With HSE06, we obtain for CuH2OCl (Pmma) (remark: doubtful: it relaxed to a cell whose proportions differ from the given one's by over 8%) a calculated smallest direct gap of 2.792 eV.
Calculations on Na2ZnCdAs2 (P-4m2) with HSE06 yield a calculated smallest direct gap of 0.685 eV.
Calculations on BaCaCdAs2 (Cmc21) with HSEsol yield a calculated smallest direct gap of 1.273 eV.
With HSE03, we obtain for SrTa4O11 (P6322) (+2% uniaxial strain along [1-100]) a calculated smallest direct gap of 4.930 eV.
Experimentally, unstrained SiO2 (P42/mnm) has an optical gap of 8.75 eV (single crystal, 290 K, optical absorption threshold). With PBEsol, we obtain for beta-tridymite SiO2 (P6_3/mmc) (+2.4% shear strain between [1-100] and [0001]) a calculated smallest direct gap of 5.420 eV.
Calculations on Sn3GeTe4 (P2/c) with HSE06 yield a calculated smallest direct gap of 0.456 eV and a median energy of the optical transitions of 1.743 eV.
With HSE06+D3(BJ), we obtain for C28H24N2O4S4 (P-1) (remark: doubtful: the cell isn't fully relaxed) a calculated smallest direct gap of 2.053 eV.
Calculations on CuAuCs2Te2 (C2/m) with B3LYP yield a calculated smallest direct gap of 2.954 eV.
With HSE06+D3(BJ), we obtain for C3H6N8O (P2_1/c) a calculated smallest direct gap of 4.413 eV.
Calculations on Pb2Zn2KRb3 (Pm) (-2.25% biaxial strain in the (001) plane, other dimensions held) with HSE06 yield a calculated smallest direct gap of 0.851 eV.
With PBEsol, we obtain for Al2Cd3Se6 (R3) a calculated smallest direct gap of 1.365 eV.
Calculations on ScSb2O4Cl (P4/mmm) (on the lattice of LuSb2O4Cl) with PBEsol yield a calculated smallest direct gap of 1.330 eV.
With PBE0-1/3, we obtain for Ag5S2Cl (C2/m) a calculated smallest direct gap of 4.334 eV.
Calculations on PdTl2F3Br (Amm2) (+2.25% shear strain between [001] and [100]) with B3PW91 yield a calculated smallest direct gap of 3.223 eV.
Calculations on SrAuO2 (C2/m) (-1% uniaxial strain along [010]) with evGW@r2SCAN yield a calculated smallest direct gap of 3.953 eV.
Experiment gives Al2O3 (α (sapphire), R-3c) a band gap of 8.8 eV. Calculations on post-perovskite Al2O3 with DSH yield a calculated smallest direct gap of 8.011 eV.
Calculations on Al2SeSCl2 (Pm) with MN12-SX yield a calculated smallest direct gap of 4.873 eV, a hole mass (harmonic mean over directions) of 0.697 m_e and a median energy of the optical transitions of 8.868 eV.
With M06-SX, we obtain for C32H16O6 (P2_1/c) a calculated smallest direct gap of 1.789 eV.
Calculations on Ir4Sb4TeS3 (R3) (on the lattice of Ir4Bi4TeS3) with revPBE0 yield a calculated smallest direct gap of 2.620 eV and a median energy of the optical transitions of 4.896 eV.
With GW (G₀W₀@r2SCAN), we obtain for SnCdBeO4 (I-4) a calculated smallest direct gap of 3.576 eV.
Calculations on AgCa2LiCl6 (R3) (+1% biaxial strain in the (0001) plane) with r2SCANh yield a calculated smallest direct gap of 5.093 eV.
With HLE16, we obtain for Sn3CdZn2Sr3Ba3 (Imm2) (remark: doubtful: the gap is so narrow that the bands may be crossed or inverted) a calculated smallest direct gap of 0.403 eV.
With LMBJ, we obtain for Al6Ge5 (R-3c) a calculated smallest direct gap of 0.901 eV.
With GW (G₀W₀@r2SCAN), we obtain for Ge2S3H2 (R-3) (+1.5% biaxial strain in the (0001) plane, other dimensions held) a calculated smallest direct gap of 4.840 eV.
Calculations on Mg4S2I3Br (Cm) (on the lattice of Mg4Se2I3Br) with GW (G₀W₀@r2SCAN) yield a calculated smallest direct gap of 4.488 eV.
With LDA, we obtain for Zn4SnS3Se2 (Imm2) a calculated smallest direct gap of 1.167 eV.
With sX-LDA, we obtain for SnPb2SiAs4 (I-4) (on the lattice of Pb2SnSiP4) a calculated smallest direct gap of 0.593 eV.
Calculations on Al3Ra2BaSi3H3 (R3) with HSE06 yield a calculated smallest direct gap of 1.648 eV.
With evGW0@r2SCAN, we obtain for Na2H2Te (C2/c) a calculated smallest direct gap of 4.942 eV.
In experiments on Ga2CdO4 (Fd-3m) at ambient pressure, the band gap is 3.5 eV (powder, diffuse reflectance). With evGW@r2SCAN, we obtain for spinel Ga2CdO4 (Fd-3m) (at 4 GPa) a calculated smallest direct gap of 4.237 eV.
Calculations on CAl4Cl6O (R3m) (at 2 GPa) with HSE06+D3 yield a calculated smallest direct gap of 3.295 eV.
With DD-RSH-CAM, we obtain for WGaAlO6 (P-31c) a calculated smallest direct gap of 4.979 eV.